DFT results

AuAg, (101)-oriented film, approximately 10 Å thick, {111} in cubic notation, with copper replacing the outermost silver by DFT (PBE) => work function φ 4.92 eV
monoclinic VMo2S4Se2 in Cm, 2D slab, 1-layer slab by r2SCAN meta-GGA (remark: doubtful) => work function φ 5.59 eV
Ti2SiGe in Cmmm, (010) surface, 8.6 Å film by DFT (PBEsol) => work function φ 3.77 eV
cubic Ga2Au(111) in Fm-3m, t_film = 10.5 Å by DFT (PBEsol) => work function φ 4.32 eV
PtNiS2 in R3m, sheet, 1 layer by DFT (PBE) (remark: doubtful) => work function φ 5.19 eV
dhcp Co(0001) in P63/mmc, t_film = 4.0 Å by DFT (PBEsol) => work function φ 5.11 eV [measured: Co (hcp, P63/mmc): work function 5.1 eV ((0001) face, 300 K, photoemission)]
fluorite-type NiSi2(111), t_film = 18.7 Å by DFT (PBE) => work function φ 4.53 eV [measured: NiSi2 (Fm-3m): work function 5.03 eV]
tetragonal NiAgCaP2(100) in I-4m2, t_film = 8.1 Å by DFT (PBEsol) => work function φ 3.48 eV
CsCl-type MnNi(110), t_film = 16.3 Å by DFT (PBEsol) => work function φ 4.72 eV
trigonal HfTi2CN2(10-10) in P-3m1, t_film = 5.4 Å by DFT (PBEsol) => work function φ 3.96 eV
BiScSb2Te6, Pb substituting for Sb (site 1 of 2) in a sheet, 1 of 4 replaced by DFT (PBE) (remark: doubtful) => work function φ 4.85 eV
trigonal CrZrCN(11-20) in P3m1, t_film = 9.1 Å by DFT (PBEsol) => work function φ 3.00 eV
HfSTe, Bi substituting for Te in a sheet, x_Bi = 14.3% by DFT (PBE) (remark: doubtful) => work function φ 4.77 eV
tetragonal ordered HfTa0.5Nb0.5C2(110) in P4/mmm, t_film = 11.4 Å by DFT (PBE) => work function φ 3.47 eV
TaGe2, (0001)-oriented film, thickness ~9 Å, As replacing the outermost Ge atoms by rSCAN => work function φ 4.55 eV
fcc Pd(001), t_film = 7.8 Å by revPBE => work function φ 4.93 eV [measured: Pd (Fm-3m): work function 4.97 eV (after 1000 h outgassing at 900 K, photoelectric)]
tetragonal WGe2(001) in I4/mmm, t_film = 12.3 Å by DFT (PBE) => work function φ 4.47 eV
monoclinic TaAs2(100) in C2/m, t_film = 8.1 Å by HSE06 hybrid DFT => work function φ 4.75 eV
orthorhombic PdSi(001) in Pmmn, t_film = 5.0 Å by vdW-DF => work function φ 4.34 eV
cubic InNa(001) in Fd-3m, t_film = 5.6 Å by DFT-LDA => work function φ 3.27 eV
tetragonal SnCdS2(110) in P4/mmm, t_film = 5.6 Å by DFT (PBEsol) => work function φ 4.14 eV
rhombohedral ordered Ba2Hg0.5Cd0.5Sn(10-10) in R-3m, t_film = 8.7 Å by DFT (PBEsol) => work function φ 2.81 eV
NiSi, (001) film, about 8 Å thick, with Ge for the outermost Si by DFT (PBEsol) => work function φ 4.59 eV
orthorhombic ordered Hf0.5Zr0.5O2(100) in Cmmm, t_film = 3.4 Å by r2SCAN meta-GGA => work function φ 5.95 eV